Simulation summary

crystal; space group; system; theory; remark; result; expt.
NaSnP; P6₃mc, No. 186; -; DFT-LDA; -; volume 24.2 Å³ per atom; -
In4Se3S; C2/m; -; MACE-MPA-0+D3(BJ) (machine-learned potential); -; bulk modulus 31 GPa; -
ordered Zr₀.₂₅Ti₀.₇₅O₂; Pm, No. 6; -; DFT (PBEsol); -; "lattice constant a 6.040 Å; lattice constant b 3.791 Å; lattice constant c 9.185 Å"; -
GeSiSO3; P1; -; HSE06@PBE; -; calculated band gap 5.04 eV; -
GeS2; Ibam; In substituting for Ge, under -2.4% of biaxial strain in the (001) plane, 1 in 12; DFT-LDA; doubtful: the run may have ended in a false, metastable or unconverged electronic or spin state; calculated widest gap near the Fermi level 1.344 eV; undoped GeS2 (amorphous): optical gap = 3.07 eV (298 K, Tauc gap)
PdRuSi; P6̄2m, No. 189; -; DFT (PBEsol); -; net moment 0.08 μB per atom; -
KAgBr₂; P3̄m1, No. 164; (101̄0) facet, film thickness 7.3 Å; HSE06@PBE; -; ionization potential 6.39 eV; -
Ta₃Mo₂; Fmmm, No. 69; -; DFT (PBEsol); -; density of states within about 0.2 eV of the Fermi level 0.792 states/eV per atom; -
marcasite FeTe2; Pnnm; -; DFT-LDA; -; volume 20.5 Å³ per atom; volume = 21.44 Å³/atom (diffraction)
BN; P-6m2; neutral N vacancy (site 2 of 2), 36-atom cell; rev-vdW-DF2; -; "net spin moment of the cell 0.999 μB; largest spin moment on one atom 0.095 μB"; -
ordered Cs₀.₅Rb₀.₅NiCl₃; P6̄m2, No. 187; neutral fluorine interstitial defect, 30-atom supercell; r²SCAN+rVV10; -; "net spin moment of the cell 11 μB; largest spin moment on one atom 1.588 μB"; -
chalcopyrite-type LiPN₂; -; (110) facet, film thickness 9.7 Å; DFT (PBE); -; surface energy 1.84 J/m²; -